compound & symmetry & system & functional & remark & result & expt. \\
\hline
MnPt8 & I4/mmm & +4.5% shear strain between [100] and [001] & GGA-PBEsol & - & density of states N(E) averaged over approximately E_F ± 0.2 eV 1.190 states/eV per atom; spin polarization near E_F 26.61 %; largest on-site spin moment 3.611 μ_B; E_strained − E_unstrained 10.53 meV atom⁻¹; shear stress 5.090 GPa & - \\
BaCuZn2 & R3m & - & r²SCAN & - & density of states N(E) averaged over approximately E_F ± 0.2 eV 0.548 states/eV per atom; Fermi velocity averaged over the Fermi surface 5.556 10⁵ m/s; ħω_p (directional average) 5.118 eV; in-plane Drude plasma frequency 5.956 eV; free-carrier plasma energy in the c direction 2.763 eV; directionally averaged resistivity–mean free path product 14.49 10⁻¹⁶ Ω m² & - \\
LaRh3B & No. 221 & - & BLYP & - & density of states N(E) averaged over approximately E_F ± 0.2 eV 0.811 states/eV per atom & - \\
Hf3Ni2Cu & No. 123 & - & optB86b-vdW & - & density of states N(E) averaged over approximately E_F ± 0.2 eV 1.003 states/eV per atom & - \\
IrSnSe4 & No. 12 & under biaxial strain of -1.6% in the (100) plane & optB86b-vdW & - & density of states N(E) averaged over approximately E_F ± 0.2 eV 0.663 states/eV per atom & - \\
PtPd2 & P-3m1 & - & r²SCAN & - & density of states N(E) averaged over approximately E_F ± 0.2 eV 1.883 states/eV per atom; Fermi velocity averaged over the Fermi surface 3.062 10⁵ m/s & - \\
divanadium carbide & No. 166 & - & HSE & - & density of states N(E) averaged over approximately E_F ± 0.2 eV 0.602 states/eV per atom; Fermi velocity averaged over the Fermi surface 2.962 10⁵ m/s & - \\
Mo3TiC4 & Cmmm & on the lattice of Nb3TiC4 & LDA (VWN) & - & density of states N(E) averaged over approximately E_F ± 0.2 eV 0.551 states/eV per atom & - \\
Au2AgAl & No. 65 & at the lattice parameters of Au2AgZn & r²SCAN & - & density of states N(E) averaged over approximately E_F ± 0.2 eV 0.297 states/eV per atom; Fermi velocity averaged over the Fermi surface 9.645 10⁵ m/s; ħω_p (directional average) 7.659 eV; directionally averaged resistivity–mean free path product 10.09 10⁻¹⁶ Ω m² & - \\
hexagonal close-packed metallic rhodium & - & at a pressure of 8 GPa & r²SCAN+rVV10 & - & density of states N(E) averaged over approximately E_F ± 0.2 eV 1.534 states/eV per atom; ħω_p (directional average) 8.765 eV; in-plane Drude plasma frequency 8.224 eV; free-carrier plasma energy in the c direction 9.758 eV; directionally averaged resistivity–mean free path product 3.614 10⁻¹⁶ Ω m²; basal-plane ρλ 4.433 10⁻¹⁶ Ω m² & Rh (Fm-3m): product of resistivity and mean free path = 4.5 10⁻¹⁶ Ω m² (film, by Fuchs' model, Fuchs-Sondheimer fit of resistivity against thickness); Rh (Fm-3m) at ambient pressure: plasma energy = 5.19 eV (from infrared Drude fit, optical) \\
MgLaPd2Si & No. 119 & - & TM & - & density of states N(E) averaged over approximately E_F ± 0.2 eV 0.625 states/eV per atom & - \\
In3Zn & No. 221 & - & TM & doubtful & density of states N(E) averaged over approximately E_F ± 0.2 eV 0.385 states/eV per atom; Fermi velocity averaged over the Fermi surface 15.15 10⁵ m/s & - \\